| Compound | Symmetry | System | Theory | Remark | Work function [eV] | measured |
|---|---|---|---|---|---|---|
| CuAl(11-20) | R-3m, rhombohedral | 6.9 Å film | DFT (PBEsol) | - | 4.4 | - |
| AgNi(11-20) | P-6m2, hexagonal | 8.1 Å film | DFT (PBEsol) | - | 4.4 | - |
| Li2Ag5 | C2/m | (100) surface, 9.7 Å film | DFT (PBEsol) | - | 3.7 | - |
| TaAs | - | (100) film, about 9 Å thick | DFT (PBEsol) | - | 4.8 | - |
| MoW(010) | Cmmm, orthorhombic | 6.7 Å film | PW91 | - | 4.8 | - |
| BaMn2Sb2 | I4/mmm | (101) surface, 8.4 Å film | DFT (PBE) | not the ground state; doubtful | 3.2 | - |
| Ru2FeSn | Fm-3m | (110) surface, 4.3 Å film | r2SCAN meta-GGA | doubtful | 4.6 | - |
| Sn₂CuPt(010) | Pnnm, orthorhombic | 14.1 Å film | DFT-LDA | - | 4.6 | - |
| TiCu₂Co(110) | P4mm, tetragonal | 4.3 Å film | DFT (PBEsol) | - | 4.6 | - |
| TiSnSSe3 | - | sheet | r2SCAN meta-GGA | - | 6.0 | - |
| TaWGeSi3 | Amm2 | (010) surface, 4.6 Å film | DFT (PBE) | - | 4.7 | - |
| LuTe(11-20) | P6₃/mmc, hexagonal | 10.0 Å film | DFT (PBE) | - | 3.2 | - |
| Ti2AgIn | P4mm | (110) surface, 4.6 Å film | optB88-vdW | - | 4.2 | - |
| ThSb₂(100) | P4/nmm, tetragonal | 4.4 Å film | rev-vdW-DF2 | - | 5.1 | - |
| Co | - | film with its surfaces parallel to the (111) planes, about 8 Å thick, with Au for the outermost Co | AM05 | - | 5.3 | - |
| MoW₅(010) | Cmmm, orthorhombic | 4.5 Å film | DFT (PBEsol) | - | 4.7 | - |
| CuTi(11-20) | P-6m2, hexagonal | 4.1 Å film | DFT (PBE) | - | 3.6 | - |
| TaS₂ | - | Nb dopant on a Ta site (NbTa) in a sheet, 8.33% Nb | DFT (PBEsol) | - | 5.2 | - |
| Ni₂Pd(10-10) | P-3m1, trigonal | 4.6 Å film | DFT (PBE) | - | 4.8 | - |
| NaAlSi | - | (100) film, about 8 Å thick, with Sn for the outermost Al | DFT (PBEsol) | - | 3.6 | - |
| Hf₂CN(010) | C2/m, monoclinic | 8.1 Å film | DFT (PBE) | - | 3.2 | - |
| NiPdGeSi(100) | Pmn2₁, orthorhombic | 3.4 Å film | DFT (PBEsol) | - | 4.7 | - |
| NiPtV(010) | Imm2, orthorhombic | 5.5 Å film | r²SCAN+SOC | - | 4.5 | - |
| Mn₂CaGe₂(100) | I4/mmm, tetragonal | 7.9 Å film | DFT (PBEsol) | - | 4.0 | - |
| Ge₂Si₃C₃Sn₂(11-20) | R3m, rhombohedral | 5.4 Å film | DFT (PBE) | - | 4.7 | - |
| MnP-type NiSi(110) | - | 8.4 Å film | r²SCAN+rVV10 | - | 4.7 | NiSi (Pnma): work function 4.84 eV |
| rock-salt HfC(110) | Fm-3m, cubic | 6.6 Å film | r2SCAN meta-GGA | - | 3.2 | HfC (Fm-3m): work function 4.63 eV |
| Al₄TaTi(010) | Amm2, orthorhombic | 3.9 Å film | r2SCAN meta-GGA | - | 4.2 | - |
| Sn₂CdHgBa₄(10-10) | R-3m, rhombohedral | 8.7 Å film | HSE06+D3(BJ)-ATM | - | 2.7 | - |
| 4H-Ag | P63/mmc | (0001) surface, 4.8 Å film | DFT (PBE) | - | 4.6 | Ag (Fm-3m): work function 4.6 eV (electrode layer, UPS) |
| fluorite-type CoSi2 | Fm-3m | (111) surface, 18.4 Å film | revPBE | - | 5.0 | CoSi2 (Fm-3m): work function 4.62 eV (polycrystal) |
| Ru2GaP | P21 | (100) surface, 9.5 Å film | DFT (PBE) | - | 4.5 | - |